Within SevenNet-l3i5+D3(BJ) (machine-learned potential), zincblende hafnium carbide (space group F$\bar{4}$3m) is found to have a V/N of 15.7 Å3/atom.
Within r2SCAN+D3(BJ), orthorhombic silicon diselenide (space group Ibam) (+0.75% biaxial strain in the (001) plane) is found to have a V/N of 28.4 Å3/atom. Experiment gives unstrained SiSe2 (Ibam) a volume of 28.28 Å³/atom (diffraction).
Within DFT-PBE, orthorhombic Ga$_2$SiO$_5$ (space group Pnma) (-3% biaxial strain in the (010) plane) is found to have a V/N of 11.3 Å3/atom.
Within PBE+D3, orthorhombic Ga$_3$AsSb$_2$ (space group Imm2) (-2.4% uniaxial strain along [100]) is found to have a V/N of 27.1 Å3/atom.
Within PET-MAD-S 1.6 (machine-learned potential), cubic Si$_3$As$_4$ (space group I$\bar{4}$3d) is found to have a V/N of 21.3 Å3/atom.
HfNbO4 (space group R-3m, no. 166) was studied in DFT-r2SCAN, where its V/N equals 10.5 Å3/atom.
hexagonal LuPt$_5$ (space group P6/mmm) was studied in DFT-PBEsol, where its V/N equals 17.5 Å3/atom.
Within DFT (LDA), monoclinic lanthanum tantalate (space group P2$_1$/c) (+0.5% uniaxial strain along [010]) is found to have a V/N of 13.1 Å3/atom. Experimentally, unstrained LaTaO4 (P21/c) has a volume of 13.59 Å³/atom (diffraction).
Within DFT-r2SCAN, rocksalt lithium hydride (-3% uniaxial strain along [110]) is found to have a V/N of 7.8 Å3/atom. Experiment gives unstrained LiH (Fm-3m) a volume of 8.45 Å³/atom (diffraction).
Within PET-MAD-S 1.6 (machine-learned potential), monoclinic ordered Mg$_{0.5}$Zn$_{0.5}$O (space group Pc) is found to have a V/N of 11.8 Å3/atom.
orthorhombic CrZn$_2$Te$_3$ (space group Imm2) was studied in MACE-MPA-0 (machine-learned potential), where its V/N equals 30.6 Å3/atom.
monoclinic GeSi$_2$O$_6$ (space group C2) (-2.25% biaxial strain in the (100) plane) was studied in rigid-ion Morse (force field), where its V/N equals 13.3 Å3/atom.
Within PET-OMat-S+D3(BJ) (machine-learned potential), hexagonal AlGa$_5$N$_6$ (space group P$\bar{6}$m2) is found to have a V/N of 15.8 Å3/atom.
tetragonal AgTe$_2$Se (space group I4/mmm) (-4.5% uniaxial strain along [001]) was studied in DFT-PBEsol, where its V/N equals 24.4 Å3/atom.
W2NiBP2 (space group C2/m, no. 12) was studied in DFT-PBE, where its V/N equals 13.2 Å3/atom.
orthorhombic AgInSTe (space group I2$_1$2$_1$2$_1$) was studied in DFT-PBEsol, where its V/N equals 28.0 Å3/atom.
cubic lead nickel tungstate (space group Fm$\bar{3}$m) was studied in DFT-r2SCAN, where its V/N equals 12.5 Å3/atom.
Within GFN1-xTB (tight binding), bronze-phase titanium dioxide is found to have a V/N of 10.6 Å3/atom. In experiments on TiO2 (P42/mnm), the volume is 10.38 Å³/atom (diffraction).
Within MACE-MPA-0+D3(BJ) (machine-learned potential), pyrochlore calcium pyrotantalate is found to have a V/N of 13.1 Å3/atom. When it is measured, the volume is 12.67 Å³/atom (diffraction).
tetragonal AgCd (space group P4/mmm) was studied in RPBE, where its V/N equals 20.2 Å3/atom. As measured, AgCd (Pm-3m) has a volume of 18.46 Å³/atom (diffraction).
Within DFT-PBE, Mg2SnGeN4 (space group Pc) is found to have a V/N of 13.2 Å3/atom.
Within DFT-PBEsol, CdO6Ti2Zn (space group R3, No. 146) (under biaxial strain of -1% in the (0001) plane) is found to have a V/N of 10.8 Å3/atom.
tetragonal PbTiO$_2$S (space group P4/mmm) was studied in DFT-PBE, where its V/N equals 15.7 Å3/atom.
trigonal GeSn$_4$C (space group P3m1) was studied in DFT-PBEsol, where its V/N equals 26.0 Å3/atom.